According to HSE06, TiO2 (Pna21) (remark: without LO-TO splitting) has a highest zone-center phonon frequency of 1031 cm⁻¹. As measured, TiO2 (rutile, P42/mnm) has a highest zone-centre phonon of 826 cm⁻¹ (Raman).

At the PBEsol level, AgGaSe$_2$ (silver gallium diselenide) (P-4m2) (remark: without LO-TO splitting) shows a highest zone-center phonon frequency of 258 cm⁻¹. Experimentally, AgGaSe2 (I-42d) has a highest zone-centre phonon of 252.1 cm⁻¹ (polarised infrared spectroscopy).

According to r2SCAN, Au$_2$Ge$_2$BiSb (Pm) ([001] axis strained uniaxially by +0.5%) (remark: without LO-TO splitting) has a highest zone-center phonon frequency of 149 cm⁻¹.

According to MACE-MPA-0+D3(BJ) (machine-learned potential), Be$_2$Mg$_2$SeTe$_3$ (P-4m2) (fixed Be$_2$Mg$_2$STe$_3$ cell) (remark: without LO-TO splitting) has a highest zone-center phonon frequency of 510 cm⁻¹.